Simulation summary

According to DFT-PBEsol, NiAs-type ScTe (space group P63/mmc) (+2% biaxial strain in the (11-20) plane) has a lowest optical-branch frequency at the BZ center (negative for an imaginary mode) of 114.0 cm-1.
According to LDA+SOC, Ca2CuSi (space group Amm2) (on the lattice of Ca2IrSi) has a D(E) averaged from about 0.2 eV below to about 0.2 eV above E$_{F}$ of 0.682 states/eV per atom and a mean Fermi speed of 3.441 10⁵ m/s.
At the hybrid DFT (HSE06) level, ZrMo$_{2}$SiC$_{4}$ (space group P3m1) (remark: without LO-TO splitting) shows a maximum zone-center phonon frequency (no LO-TO splitting) of 775 cm-1.
At the PET-MAD-S 1.6 (machine-learned potential) level, YGaO$_{3}$ (space group R32) shows a second-order elastic constant C$_{44}$ of 66.13 GPa, a Poisson's ratio (Hill) of 0.320, a polycrystalline longitudinal sound velocity of 6.859 km/s, an aggregate shear-wave velocity V$_{S}$ of 3.531 km/s and a Debye temperature from elastic wave velocities of 513.5 K.
At the optB86b-vdW level, LiPd2Sn (space group Fm-3m) shows a lowest optical-branch frequency at the BZ center (negative for an imaginary mode) of 116.8 cm-1.
According to vdW-DF2, Mg2NiCu (space group Fm-3m) has a lowest optical-branch frequency at the BZ center (negative for an imaginary mode) of 127.7 cm-1.
At the LC-ωPBE level, GeSi$_{7}$ (space group Cm) (-2.4% biaxial strain in the (001) plane) shows a lowest optical-branch frequency at the BZ center (negative for an imaginary mode) of 101.3 cm-1.
At the MACE-MPA-0 (machine-learned potential) level, Ti$_{2}$V$_{3}$Pd (space group R-3m) shows a second-order elastic constant C$_{44}$ of 54.46 GPa, a Poisson's ratio (Hill) of 0.369, a polycrystalline longitudinal sound velocity of 5.967 km/s, an aggregate shear-wave velocity V$_{S}$ of 2.719 km/s and a Debye temperature from elastic wave velocities of 368.9 K.
At the DFT (LDA) level, In$_{2}$Ga$_{2}$N$_{3}$As (space group Cm) shows a cell volume per atom of 15.7 Å³/atom.
According to HISS, Ca$_{2}$Mn$_{3}$As$_{2}$O$_{2}$ (space group I-4m2) has a total magnetic moment per atom of 0.55 μ_B/atom.
At the SevenNet-l3i5 (machine-learned potential) level, Ba$_{2}$CuO$_{2}$F (space group R-3m) (+1% biaxial strain in the (0001) plane) shows a cell volume per atom of 22.8 Å³/atom.
At the SevenNet-l3i5 (machine-learned potential) level, OsBi$_{2}$ (space group Pnnm) shows a lowest optical-branch frequency at the BZ center (negative for an imaginary mode) of 33.97 cm-1.
At the HISS level, SrAg5 (space group F-43m) (at 0.5 GPa) (remark: without LO-TO splitting) shows a maximum zone-center phonon frequency (no LO-TO splitting) of 206 cm-1.
At the hybrid DFT (HSE06) level, Ag2Ga2GeO6 (space group C2/m) (at 9 GPa) shows a cell volume per atom of 11.6 Å³/atom.
According to DFT (r2SCAN), Ta2O5 (space group Cmmm) (started as Cmmm) (remark: without LO-TO splitting) has a maximum zone-center phonon frequency (no LO-TO splitting) of 859 cm-1.
According to SevenNet-l3i5 (machine-learned potential), Ta$_{5}$Cr (space group P4/mmm) has a lowest optical-branch frequency at the BZ center (negative for an imaginary mode) of 52.06 cm-1.
At the DFT-PBEsol level, InAl$_{6}$N$_{7}$ (space group R3m) shows a cell volume per atom of 11.1 Å³/atom.
At the hybrid DFT (HSE06) level, FeRhCoSi (space group F-43m) shows a lowest optical-branch frequency at the BZ center (negative for an imaginary mode) of 222.5 cm-1.
According to r2SCAN+D3(BJ), cubic spinel germanium(IV) nitride (at 10 GPa) has a lowest optical-branch frequency at the BZ center (negative for an imaginary mode) of 162.6 cm-1, a direction-averaged optical dielectric constant of 6.006, a direction-averaged n(0) of 2.451 and an optical birefringence (extraordinary minus ordinary) of 0.000. Experimentally, Ge3N4 (Fd-3m) at ambient pressure has a refractive index of 2.4 (Brillouin scattering combined with laser ultrasonics).
According to rev-vdW-DF2, CuZnGe (space group F-43m) (on the lattice of AuZnGe) has a calculated band-gap energy of 0.00 eV.
According to HSE06+D3(BJ), Zn$_{2}$SiGeSe$_{6}$ (space group R3) (-0.75% uniaxial strain along [0001]) has a calculated E$_{g}$^dir of 1.139 eV, a ΔE vs. the undeformed cell of 0.154 meV per atom and a uniaxial normal stress (compression negative) of -0.354 GPa.
At the hybrid DFT (HSE06) level, NaY$_{2}$AgSe$_{4}$ (space group P2/m) (-3% uniaxial strain along [010], other dimensions held) (remark: without LO-TO splitting) shows a maximum zone-center phonon frequency (no LO-TO splitting) of 228 cm-1.
At the vdW-DF2 level, NbAl (space group Fd-3m) (remark: without LO-TO splitting) shows a maximum zone-center phonon frequency (no LO-TO splitting) of 275 cm-1.
According to r2SCAN+rVV10, HfSn2S4Se2 (space group P-3m1) has a lattice parameter a of 3.704 Å, a lattice parameter c of 18.13 Å, a density of 5.413 g/cm³ and an average distance from each atom to its closest neighbor of 2.598 Å.